[PBE+D3] hcp Mg [P63/mmc], +1.5% biaxial strain in the (0001) plane, other dimensions held (remark: without LO-TO splitting): ω_max(Γ) = 255 cm-1; vs expt.: unstrained Mg (hcp, P63/mmc): highest zone-centre phonon 7.23 THz, or 241 cm⁻¹ (290 K, Γ3+ mode, from force-constant fit to measured phonon data)
[DFT-PBE] LaInGe [P63/mmc]: DOS near E_F (about ±0.2 eV) = 0.357 states/eV per atom
[PBEsol+D3(BJ)] 2H-ZnS, +2% (0001) biaxial strain: m_e* = 0.17 m_0; vs expt.: unstrained ZnS (P63mc): electron mass 0.28 m_e (experimental value quoted from Madelung's 1992 compilation)
[DFT-HSE06] MgO [Fm-3m], -2.4% (111) biaxial strain: calculated E_g = 6.76 eV; vs expt.: unstrained MgO (Fm-3m): band gap 7.77 eV